First-principles data

PBE run on Al4 Co2 Ni1 Pt1 (space group P4/mmm) finished: volume = 12.5 Å³ per atom
SevenNet-l3i5 (machine-learned potential) run on AuO2 (space group I41/amd) finished: volume = 14.7 Å³ per atom
MACE-MPA-0 (machine-learned potential) run on Ni1 Pt1 Si1 (space group F-43m) finished: volume = 14.1 Å³ per atom
r2SCAN run on Mg1 O5 Ti1 Zr1 (space group Amm2) finished: volume = 12.4 Å³ per atom
MACE-MPA-0 (machine-learned potential) run on Pd1 Si2 Ti1 (space group Pmn2_1) finished: volume = 14.2 Å³ per atom
PBEsol run on ilmenite-type magnesium metagermanate finished: volume = 9.8 Å³ per atom [observed: volume 9.67 Å³/atom (diffraction)]
PET-MAD-S 1.6 (machine-learned potential) run on Pb2 W1 (space group P6_222) finished: volume = 22.2 Å³ per atom
PBE+D3 run on epsilon-indium(II) selenide (space group P-6m2) finished: volume = 30.2 Å³ per atom
r2SCAN run on alpha-LiBi finished: volume = 23.6 Å³ per atom
PBEsol run on Ir1 Ru2 (space group P-3m1) finished: volume = 13.6 Å³ per atom
PBEsol run on Cs1 F6 Rb1 Sn1 (space group P3m1) finished: volume = 18.1 Å³ per atom
r2SCAN run on fluorite cadmium(II) fluoride finished: volume = 13.1 Å³ per atom [observed: volume 13.03 Å³/atom (diffraction)]
Stillinger-Weber (force field) run on Cd2 S3 Zn1 (space group C2) finished: volume = 23.1 Å³ per atom
MACE-MPA-0 (machine-learned potential) run on Co5Cu (space group Cm) finished: volume = 11.1 Å³ per atom
PBEsol run on Ga3 In1 O6 (space group R3) finished: volume = 10.4 Å³ per atom
PBEsol run on In5GaN6 (space group P31m) finished: volume = 14.7 Å³ per atom